First-principles data

Zn₃Hg₂MgTe₆ [P3m1], -1.2% biaxial strain in the (10-10) plane
functional: HSEsol
calculated band gap: 1.0 eV

TiSn2O6 [P-31m], on the lattice of ZrSn2O6
functional: MACE-MPA-0 (machine-learned potential)
modulus of rigidity (Hill average): 78.65 GPa
Young's modulus (Voigt–Reuss–Hill average): 194.5 GPa
single-crystal elastic constant C11: 231.7 GPa
single-crystal elastic constant C12: 93.27 GPa
single-crystal elastic constant C13: 69.73 GPa
single-crystal elastic constant C33: 188.8 GPa

Zn₃Ta₂Hf [P4/mmm]
functional: LDA
DOS near EF (about ±0.2 eV): 0.466 states/eV per atom

CaZnCdTeO6 [R3]
functional: HSE06
length of lattice vector a: 5.524 angstrom
c: 14.19 angstrom
volumetric mass density: 5.864 g/cm3
average nearest-neighbor distance: 1.998 angstrom

ordered Hg₀.₂₅Zn₀.₇₅S₀.₇₅Te₀.₂₅ [R3m]
functional: PET-OMat-S (machine-learned potential)
remark: without LO-TO splitting
highest optical phonon frequency at Γ: 311 cm^-1

BiAsTe3 [C2/m]
functional: HSE06+D3(BJ)
ΔHf: -0.1 eV/atom

nickel
functional: PBEsol
average volume per atom: 10 A^3/atom
observed: volume = 10.94 Å³/atom (diffraction)

CoRhNi10 [I4/mmm], +2.25% shear strain between [001] and [110]
functional: PBEsol
net magnetic moment μ: 0.7 μ_B/atom

Ga₄In₃PtSr₂ [P4̄m2]
functional: r2SCAN
average volume per atom: 23 A^3/atom

C₅H₅FBrN [P2₁/m], at 6 GPa
functional: r2SCAN+D4
CBM effective mass: 1.24 m_e

ordered VS₁.₅Te₀.₂₅Se₀.₂₅ [P1]
functional: TM
net magnetic moment μ: 0.3 μ_B/atom

Al₂NiCo₂Ti [Amm2]
functional: PET-OMat-S (machine-learned potential)
ΔHf: -0.6 eV/atom